| compound | space group | system | functional | remark | result | experimental value |
|---|---|---|---|---|---|---|
| ScVPSb | P63mc | +3.38% shear strain between [0001] and [11-20] | revPBE | doubtful | electronic density of states near the Fermi level (within about 0.2 eV) 0.333 states/eV per atom | - |
| IrMn | P4/mmm | +2.4% (001) biaxial strain | SCAN | - | calculated band gap Eg 0.0 eV | - |
| Sr2HfNbO6 | P4/mmm | +1.5% uniaxial strain along [001] | PET-OMat-S (machine-learned potential) | - | energy difference ΔE with respect to the unstrained lattice 2.723 meV per atom; uniaxial stress (tension positive) 4.162 GPa | - |
| ordered PbHg3Se0.5S0.5Te3 | R3m | - | LDA | - | calculated band gap Eg 0.3 eV | - |
| ordered WS1.75Se0.25 | P3m1 | -3% [11-20] uniaxial strain | rev-vdW-DF2 | - | average volume per atom 18 A^3/atom | - |
| Mn3NiSi2 | Pmc2_1 | - | PBE | - | maximum local spin moment 2.050 μ_B | - |
| ScGaO3 | R3c | - | GLLB-SC | doubtful | mh* (harmonic average over directions) 1.532 m₀ | - |
| ordered YGa0.5Al0.5O3 | P-6m2 | cell parameters taken from Sc2GaAlO6 | HSEsol | - | calculated Eg^dir 5.644 eV | - |
| AlB4N3As2 | Cm | - | r2SCAN+D3(BJ) | - | shortest B–neighbor distance in the first coordination shell 1.414 Å; d_max from B to its first coordination shell 1.521 Å | - |
| La2MoO6 | I-42m | - | r²SCAN | - | calculated Eg^dir 3.969 eV | band gap = 3.65 eV (powder, absorption edge from reflection spectrum) |
| FeAl | Pm-3m | +1.6% equibiaxial strain in (001), other strain components zero | PBE | - | calculated band gap Eg 0.0 eV | unstrained FeAl (Pm-3m): band gap = 0 eV (metallic, no gap) |
| ordered PbSe0.5Te0.5 | R-3m | under 1 GPa | AM05 | - | softest optical mode frequency at q = 0 (negative if unstable) 53.32 1/cm | - |